Computed values

* monoclinic MgSnSbAs (#9): MS-B86bl (remark: doubtful: it includes the strain energy of another functional's geometry) formation energy -0.22 eV/atom
* orthorhombic Ti<sub>6</sub>SnGeN<sub>2</sub> (#38), superlattice period 1 + 1: DFT-PBEsol formation energy -1.19 eV/atom
* hexagonal bismuth selenide iodide (#186): HSE06+D3(BJ) formation energy -0.61 eV/atom [measured: BiSeI (Pnma): formation enthalpy -102.4 kJ/mol (powder, 298 K, EMF with an ionic-liquid electrolyte)]
* orthorhombic silver tetrafluoroaurate (#47), superlattice period 1 + 1: HSE06+D3(BJ) (remark: doubtful: it includes the strain energy of another functional's geometry) formation energy -0.78 eV/atom
* φ-AgIn2 (I4/mcm): DFT-PBEsol formation energy -0.05 eV/atom
* tetragonal Sc<sub>2</sub>HfIn (#123): DFT-PBEsol formation energy -0.26 eV/atom
* alpha-ditantalum carbide (#164): r2SCAN+SOC formation energy -0.74 eV/atom [measured: formation enthalpy -0.7013 eV/atom (298 K)]
* tetragonal CaYSeS (#99), superlattice period 4 + 4: r2SCAN+SOC (remark: doubtful: it includes the strain energy of another functional's geometry) formation energy -2.25 eV/atom
* orthorhombic Sr<sub>2</sub>InSi (#38): DFT-PBEsol formation energy -0.45 eV/atom
* monoclinic TaNb<sub>2</sub>In (#10), superlattice period 1 + 1: vdW-DF-cx (remark: doubtful: it includes the strain energy of another functional's geometry) formation energy 0.26 eV/atom
* tetragonal HfZrNi<sub>2</sub>Au<sub>2</sub>Si<sub>4</sub> (#115), superlattice period 2 + 2: PET-OMat-S (machine-learned potential) formation energy -0.50 eV/atom
* TaWRu4In2 (R-3m), 2 + 2 superlattice: r2SCAN+rVV10 (remark: doubtful: it includes the strain energy of another functional's geometry) formation energy -0.17 eV/atom
* oP10-chromium tetraboride: DFT-r2SCAN formation energy -0.26 eV/atom
* orthorhombic HfTi<sub>2</sub>AlN (#63): PET-OMat-S (machine-learned potential) formation energy -1.02 eV/atom
* ScTi3P2 (I4mm): DFT-HSE06 formation energy -1.18 eV/atom
* SnGeO4 (I-4m2): DFT-r2SCAN formation energy -1.70 eV/atom
* rhombohedral Zr<sub>3</sub>Ta<sub>3</sub>Al<sub>2</sub> (#155): DFT-PBEsol formation energy -0.11 eV/atom
* Ti4IrCu (P4/mmm): r2SCAN+SOC formation energy -0.44 eV/atom
* tetragonal TiFe<sub>2</sub>Al (#123): RPA@PBEsol (remark: doubtful: it includes the strain energy of another functional's geometry) formation energy -0.33 eV/atom
* CrO2 (R3m): r2SCAN+rVV10 formation energy -1.79 eV/atom [measured: CrO2 (P42/mnm): formation enthalpy -590 kJ/mol, or -2.04 eV/atom (298 K)]
* tetragonal Zr<sub>4</sub>CN<sub>2</sub> (#119): DFT-PBEsol formation energy -1.42 eV/atom
* hexagonal TaMoCu3Ni3 (P-6m2), 1 + 1 superlattice: MACE-MPA-0 (machine-learned potential) formation energy 0.05 eV/atom
* Ga2AlBP3Sb (P3m1), 2 + 2 superlattice: DFT-HSE06 (remark: doubtful: it includes the strain energy of another functional's geometry) formation energy -0.13 eV/atom
* orthorhombic In8TeSeS2 (Pmm2, no. 25), 1 + 1 superlattice: DFT-HSE06 formation energy -0.28 eV/atom
* orthorhombic MgZnSi (#59), superlattice period 2 + 2: WC (remark: doubtful: it includes the strain energy of another functional's geometry) formation energy 0.01 eV/atom
* tetragonal LiCuAl<sub>2</sub>S<sub>4</sub> (#82): r2SCAN+D4 (remark: doubtful: it includes the strain energy of another functional's geometry) formation energy -1.27 eV/atom
* orthorhombic Sc<sub>2</sub>SiSe (#63): DFT-PBEsol formation energy -1.32 eV/atom
* hexagonal MoNi<sub>3</sub> (#194): DFT-HSE06 (remark: doubtful: it includes the strain energy of another functional's geometry) formation energy 0.15 eV/atom
* trigonal SrMgNi<sub>2</sub>Si<sub>2</sub> (#164): DFT-HSE06 (remark: doubtful: it includes the strain energy of another functional's geometry) formation energy -0.49 eV/atom
* ScTiAu2 (Pmm2), 3 + 3 superlattice: DFT-r2SCAN (remark: doubtful) formation energy -0.65 eV/atom
* A15 V3Sn (Pm-3n): rVV10 (remark: doubtful: it includes the strain energy of another functional's geometry) formation energy 0.00 eV/atom [measured: formation enthalpy -0.173 eV/atom (cubic, 298 K)]
* hexagonal aluminium diboride (#191): PET-OMAD-S (machine-learned potential) formation energy -0.04 eV/atom [measured: formation enthalpy -16 kcal/mol (298 K)]